Simulation summary

| Crystal | Symmetry | Case | Functional | Remark | Computed band gap [eV] | observed |
|---|---|---|---|---|---|---|
| MoWS2Se2 | - | isolated sheet, +1.6% biaxial strain in its plane | HSE06 | - | 1.89 | - |
| ordered In0.75Ga0.25Se | I-42m | on the lattice of In3GaTe4 | PBEsol | - | 0.18 | - |
| W2V2CN3 | Pmm2 | +2% biaxial strain in the (001) plane, other dimensions held | PBEsol | - | 0.00 | - |
| SnCdTe2 | - | sheet | HSE06@PBE | - | 1.55 | - |
| γ-GaSe | R3m | +2.4% biaxial strain in the (0001) plane | HSE06@PBE | - | 1.06 | unstrained GaSe (R3m): band gap 2.0 eV |
| AuPd2 | Cmcm | at 8 GPa | PBE | - | 0.00 | - |
| ordered Mg0.25Zn0.75O | Cm | - | HSE06@PBE | - | 3.12 | Mg0.25Zn0.75O (alloy, P63mc): band gap 3.83 eV (film, optical absorption) |
| Cd2AlO4 | Fd-3m | - | HSEsol | - | 0.00 | - |
| WSiC2 | P6_3mc | +3% biaxial strain in the (0001) plane | PBE | - | 0.00 | - |
| Na3As | Fm-3m | -1% uniaxial strain along [110] | PBEsol | - | 0.22 | - |
| MoVS2Se2 | P-6m2 | at 1.5 GPa | PBE+D3(BJ) | - | 0.00 | - |
| Li2AuCl3 | P-3m1 | on the lattice of In2AuCl3 | r²SCAN | - | 1.64 | - |
| Al2Ti3Y3C2 | P4mm | +4.5% biaxial strain in the (100) plane | PBE | - | 0.00 | - |
| PbSnSSe | R3m | +2% biaxial strain in the (0001) plane | LDA (VWN) | - | 0.00 | - |
| HfLuNO2 | Pmma | - | HSE06@PBE | - | 2.13 | - |
| hcp Li | P63/mmc | +2% uniaxial strain along [11-20] | AM05 | - | 0.00 | unstrained Li (phase not stated): band gap 0 eV (a metal, no gap) |
| BiSb3Te6 | - | isolated sheet, +0.5% biaxial strain in its plane | HSE06 | - | 1.08 | - |
| ordered GaSb0.75As0.25 | Pmm2 | - | PBEsol | doubtful: so small a gap may close between the k-points | 0.09 | GaSb0.75As0.25 (alloy, F-43m): band gap 0.68 eV (polycrystal, 300 K, optical) |
| AlIn2Sb3 | I-4m2 | - | r²SCAN | - | 0.61 | - |
| Ga2TeSe | R3m | - | HSE06@PBE | - | 0.99 | GaTe0.5Se0.5 (alloy, monoclinic, C2/m): band gap 1.8 eV (nanostructure, photoluminescence) |
| Ge3C | P3m1 | - | PW91 | - | 0.00 | - |
| InSe | Pnnm | - | HSE06+D3(BJ) | - | 0.90 | InSe (layered bulk crystal, polytype not specified, R3m): band gap 1.35 eV (optical transmission) |
| GeSi2N4 | Imma | -1.6% biaxial strain in the (001) plane | PBEsol | - | 1.88 | - |
| TiLa2BaO6 | R32 | at 8 GPa | r2SCAN0 | - | 4.48 | - |
| 4H-SiC | P6_3mc | -1.2% biaxial strain in the (0001) plane | PBEsol | - | 2.02 | unstrained SiC (4H, P63mc): band gap 3.3 eV |
| Ba2ZrTiO6 | Fm-3m | at 5 GPa | B3LYP | - | 4.16 | Ba2ZrTiO6 (alloy, Pm-3m) at ambient pressure: band gap 3.3 eV (diffuse reflectance) |
| Zr4CN3 | Cmmm | +2% uniaxial strain along [001], other dimensions held | SCAN | - | 0.00 | - |
| Cu2ZnSnSe4 | I-42m | +4.5% biaxial strain in the (001) plane | PBEsol+U | - | 0.00 | unstrained Cu2ZnSnSe4 (tetragonal (kesterite or stannite), I-4): band gap 0.95 eV (300 K, spectroscopic ellipsometry) |
| Cu3Ni | R-3m | -2% biaxial strain in the (0001) plane | LDA | - | 0.00 | unstrained Cu0.75Ni0.25 (alloy, Fm-3m): band gap 0 eV (metallic, no gap) |
| ordered ZnS0.2Te0.8 | R3m | +2.4% biaxial strain in the (0001) plane | PBEsol | - | 0.57 | - |
| CaCNSb | R3m | on the lattice of CaCNAs | PBEsol | doubtful: the gap is so narrow that the bands may be crossed or inverted | 0.12 | - |
| Cs2TeI6 | Fm-3m | - | PBEsol | - | 1.15 | optical gap 1.59 eV (approximate, UV-visible diffuse reflectance) |